[vdW-DF-cx] tetragonal Ge2 Sn1 (I-4m2): D(E) averaged from about 0.2 eV below to about 0.2 eV above EF = 0.068 states/eV per atom
[LDA] Ca2SnSb (Amm2), +2.4% biaxial strain in the (010) plane, other dimensions held: D(E) averaged from about 0.2 eV below to about 0.2 eV above EF = 0.595 states/eV per atom, average vF = 4.823 10⁵ m/s, average in-plane normal stress (+ tensile, − compressive) = 2.195 GPa
[GGA-PBE] Ru2PAs (Pmc21), +4.5% shear strain between [010] and [001]: nearest-neighbor distance averaged over all atoms = 2.330 Å, distance from ruthenium to the closest atom in its first coordination shell = 2.248 Å, d_max from Ru to its first coordination shell = 2.651 Å
[PBE+D3(BJ)] trigonal tellurium (P3_221), +1% uniaxial strain parallel to [1-100]: unit-cell parameter a = 4.345 Å, c = 5.955 Å, D_calc = 6.570 g/cm3, strain averaged over the two transverse directions = -0.268 % [experimental value: unstrained Te (P3121): a = 4.458, c = 5.927 Å (powder, X-ray diffraction reference card); unstrained Te (metallic, P3121): density 6.25 g/cm³ (293 K)]